Simulation summary

[DSH] LiAlSe₂ [Cm]: calculated band gap = 2.30 eV; vs observed: LiAlSe2 (Pna21): band gap 3.6 eV (powder, optical band gap)
[MACE-MPA-0 (machine-learned potential)] Rb4SiO4 [P-1], -2% uniaxial strain along [100]: energy relative to the unstrained cell = 1.251 meV/atom, uniaxial stress, positive in tension = -0.977 GPa
[DFT-PBEsol] BaAg₂TiTeS₂Se [P1]: energy of formation = -0.93 eV/atom
[DFT-PBEsol] TlPrS₂ [R3̄m], using the KPrS₂ cell parameters: mean distance to the nearest neighbour = 2.903 Å, mean distance from the Tl site to its 6 nearest neighbours = 3.204 Å
[DFT-PBEsol] LiYRhSb [F4̄3m]: bulk modulus = 107 GPa
[DFT-HSE06] ZnSiP₂ [Aem2], using the ZnGeP₂ cell parameters: calculated smallest direct gap = 1.039 eV; vs observed: unstrained ZnSiP2 (chalcopyrite, I-42d): smallest direct gap 2.96 eV (298 K, at Gamma)
[DFT-r2SCAN] BiPTe [Pnma]: energy of formation = 0.07 eV/atom
[vdW-DF-cx] SrNiRuGe₂ [I4̄m2], biaxial ε_∥ = +1.6%, (100) plane: density of states within about 0.2 eV of the Fermi level = 0.377 states/eV per atom
[DFT-r2SCAN] Ag₄HF₃ [Pm3̄m]: mean electron mass = 0.46 m_e
[DFT (LDA)] Co₂BC₃ [Fmmm] (remark: doubtful): largest spin moment on one atom = 0.001 μB, spin polarisation near the Fermi level = -8.81 %
[DFT-r2SCAN] Cs₃RhH₆ [Fm3̄m]: volume = 18.9 Å³/atom
[HISS] TiTa₅Ge₃ [R3], biaxial ε_∥ = +1.6%, (0001) plane: calculated band gap = 0.00 eV